Simulation summary

We ran PET-OMat-S (machine-learned potential) on HfO2 [P42/nmc] (+1.5% shear strain between [001] and [100]) (remark: without LO-TO splitting) and found that its maximum zone-center phonon frequency (no LO-TO splitting) is 659 1/cm. As measured, unstrained HfO2 (monoclinic, P21/c) has a highest zone-centre phonon of 774 cm⁻¹ (highest Raman-active mode, Raman spectroscopy). When ordered Mo0.5W0.5S2 [P-3m1, trigonal] (on the lattice of MoWSe4) is calculated with rev-vdW-DF2, the ⟨dNN⟩ is 2.447 angstrom and the average nearest-neighbor distance at the 3-coordinate S site is 2.447 angstrom. We ran PBEsol on O6Si2Ti [C2, monoclinic] (+1% biaxial strain in the (100) plane, other dimensions held) (remark: doubtful) and found that its conduction-band effective mass is 5.00 m0. When K3TaNb2O9 [Cm] is calculated with PBE0@PBE, the theoretical direct band gap is 4.875 eV. When ordered Sn0.5Si0.5C [P3m1, trigonal] is calculated with PBE, the minimum optical phonon frequency ω_min at the Γ point (imaginary modes negative) is 87.51 1/cm. We ran rev-vdW-DF2 on O2PbSTi [Pmm2, orthorhombic] and found that its lattice constant a is 3.744 angstrom, its b is 4.893 angstrom, its unit-cell edge length c is 4.468 angstrom, its density ρ is 6.473 g/cc and its ⟨dNN⟩ is 2.124 angstrom. When the Au-Pb-Bi compound Au4PbBi [F-43m, cubic] (+1.6% biaxial strain in the (001) plane) is calculated with PBEsol, the density of states within about 0.2 eV of the Fermi energy is 0.362 states/eV per atom. We ran PBE on Mn5O8 (manganese oxide) [C2/m, monoclinic] and found that its largest atomic spin magnetic moment is 4.318 μ_B. As measured, Mn5O8 (C2/m) has an ordered moment of 2.4 μB (for Mn, 9 K, neutron powder diffraction). We ran PBEsol on TiTaO4 (titanium tantalum oxide) [Cmmm, orthorhombic] (at 7.5 GPa) and found that its density of states within about 0.2 eV of the Fermi energy is 0.581 states/eV per atom, its spin polarisation near the Fermi level is 8.99 % and its largest atomic spin magnetic moment is 0.099 μ_B. When B20 cobalt monosilicide [P213, cubic] is calculated with LDA, the bulk elastic modulus is 247 GPa. Experiment gives it a bulk modulus of 207 GPa. We ran HSE06@PBE on BeBrCl [Ima2, orthorhombic] (+1% uniaxial strain along [001]) and found that its theoretical VBM–CBM gap is 7.02 eV. We ran MACE-MPA-0 (machine-learned potential) on Pb4CdSnTe6 [P-3m1] and found that its mean atomic volume is 33.8 A^3/atom. We ran PBE on Sc2AlN3 (scandium aluminum nitride) [C2/m, monoclinic] (-4.5% uniaxial strain along [100], other dimensions held) (remark: doubtful: the gap is so narrow that the bands may be inverted) and found that its hole conductivity effective mass (directional harmonic mean) is 0.415 m0. When the Mn-Co compound MnCo3 [Pm-3m, cubic] (on the lattice of TiCo3) is calculated with PBEsol, the net spin moment is 1.67 μ_B/atom. In the lab, unstrained Co0.75Mn0.25 (alloy, Fm-3m) shows a saturation moment per atom of 0.5 μB (magnetisation). We ran r2SCAN on Ba2TiSnO6 (barium titanium tin oxide) [P4/mmm, tetragonal] (remark: doubtful) and found that its conduction-band effective mass is 0.73 m0. When ordered PtSn0.5Si0.5 [Pmn21, orthorhombic] is calculated with PBEsol, the mean atomic volume is 17.0 A^3/atom.